DFT results

* OsNpNaO<sub>6</sub> [P-31c]: HSE06 calculated least direct gap 2.10 eV
* C12H18N2O4 [P21]: HSE06 calculated least direct gap 5.52 eV, calculated band gap with spin-orbit coupling 5.47 eV
* VKRb<sub>2</sub>H<sub>6</sub> [Fm-3m]: HSE06 calculated least direct gap 3.16 eV
* BaBAsO5 [P3121]: GW (G0W0@r2SCAN) calculated least direct gap 7.24 eV, quasiparticle weight at valence top 0.81, quasiparticle weight at conduction bottom 0.85, calculated band gap with spin-orbit coupling 7.24 eV, calculated least direct gap with spin-orbit coupling 7.24 eV
* PuBr<sub>3</sub>Cl [Imma]: r2SCAN+rVV10 calculated least direct gap 1.00 eV, calculated band gap with spin-orbit coupling 0.79 eV
* C<sub>32</sub>H<sub>28</sub>Cl<sub>2</sub>CuN<sub>4</sub> [P-1]: HSE06 calculated least direct gap 3.05 eV
* C16H18FN [C2]: HSE06 calculated least direct gap 3.50 eV, calculated band gap with spin-orbit coupling 3.47 eV
* BaSnV2O8 [C2/m]: HSE06 calculated least direct gap 5.12 eV, calculated band gap with spin-orbit coupling 4.84 eV, calculated least direct gap with spin-orbit coupling 5.12 eV
* α-arsenic telluride [C2/m]: HSE06 calculated least direct gap 0.88 eV, calculated band gap with spin-orbit coupling 0.58 eV, calculated least direct gap with spin-orbit coupling 0.66 eV; vs observed: band gap 1.0 eV (298 K), band gap 0.43 eV
* NpMgLi<sub>2</sub>S<sub>4</sub> [P2/m]: HSE06 calculated least direct gap 2.57 eV
* Na<sub>4</sub>BeN<sub>6</sub>H<sub>12</sub> [Fdd2]: HSE06 calculated least direct gap 3.67 eV, calculated band gap with spin-orbit coupling 3.67 eV
* Cs<sub>3</sub>SbAt [C2/m]: r2SCAN+rVV10 calculated least direct gap 0.49 eV, calculated band gap with spin-orbit coupling 0.30 eV, calculated least direct gap with spin-orbit coupling 0.45 eV